- Ga6P2As3Sb in P-4m2, #115, +3% biaxial strain in the (001) plane, other dimensions held: PBEsol (remark: doubtful: the gap is so narrow that the bands may be crossed or inverted) calculated band gap 0.1 eV
- IO2F in Cc, #9, +3% biaxial strain in the (010) plane: HSE06+D3(BJ) (remark: doubtful: it relaxed to a cell whose proportions differ from the given one's by over 8%) calculated band gap 4.4 eV
- zircon (ZrSiO4), +4.5% biaxial strain in the (110) plane: LC-ωPBE calculated band gap 11.8 eV [measured: unstrained ZrSiO4 (body-centred tetragonal, I41/amd): band gap 6.5 eV (approximate experimental value)]
- Mg2Sc2Ni in I4/mmm, #139, +2% biaxial strain in the (001) plane, other dimensions held: HSE06 calculated band gap 0.0 eV
- Al4N3P in I-42m, on the lattice of Ga4N3P: HSE06 calculated band gap 1.9 eV
- MgCN2 in R-3m, -0.5% uniaxial strain along [0001]: GW (G₀W₀@r2SCAN) calculated band gap 6.4 eV
- La5YIn2N2 in I4/mmm, #139: HISS calculated band gap 0.0 eV
- NbTaW in Imma, #74: MS0 calculated band gap 0.0 eV
- rucklidgeite (PbBi2Te4): LDA calculated band gap 0.5 eV [measured: band gap 0.23 eV (an indirect gap, at 17 K, by angle-resolved photoemission, on a single crystal)]
- TaPtPd4 in P2/m: r2SCAN calculated band gap 0.0 eV
- VCo3 in Pm-3m, #221: HISS calculated band gap 0.0 eV
- Cd4HgSeTe4 in I-4: HSE06 calculated band gap 1.1 eV
- WTi5C3N3 in P4mm, #99, on the lattice of HfTi5C3N3: HSE06 calculated band gap 0.0 eV
- ZnCdHg2SeS2Te in Pm: TPSSh calculated band gap 0.4 eV
- V2NbMo in P4/mmm, on the lattice of V2NbFe: r2SCAN calculated band gap 0.0 eV
- Ruddlesden-Popper Ba2ZrO4 in I4/mmm, #139, +2% uniaxial strain along [100]: vdW-DF calculated band gap 3.0 eV
- AuI in C2/m: SCAN0 calculated band gap 2.8 eV
- KPN2 in Fd-3m, #227: vdW-DF-cx calculated band gap 2.2 eV
- Ag2SnPbBr6 in Cm, +2% biaxial strain in the (001) plane, other dimensions held: HSE06 calculated band gap 3.6 eV
- CaS in P6_3/mmc, #194, +0.5% uniaxial strain along [11-20]: HSE06 calculated band gap 3.6 eV [measured: unstrained CaS (Fm-3m): band gap 4.4 eV]
- W2MoGeC4 in P3m1, #156, on the lattice of W2MoSiC4: HSE12s+SOC calculated band gap 0.0 eV
- Ga3AlAs3N in Pmm2, #25, on the lattice of Ga3AlP3N: HSE06 calculated band gap 0.0 eV
- Ti5HfSb2 in P-4m2, #115: HSE06 calculated band gap 0.0 eV
- Cd2ZnSe3 in Cc, #9: GW (G₀W₀@r2SCAN) calculated band gap 1.7 eV [measured: Cd2ZnSe3 (alloy, P63mc): band gap 1.99 eV (295 K, photoluminescence)]